Simulation summary

optB88-vdW run on InGaO₂, two-dimensional structure, bilayer, 180° twist, O on top of In finished: interlayer binding energy E_b of the two sheets = 0.820 J/m2
PET-MAD-S 1.6 (machine-learned potential) run on chalcopyrite AgAlSe2 in I-42d finished: volume per atom = 24.6 Å^3/atom; vs expt.: volume = 23.83 Å³/atom (diffraction)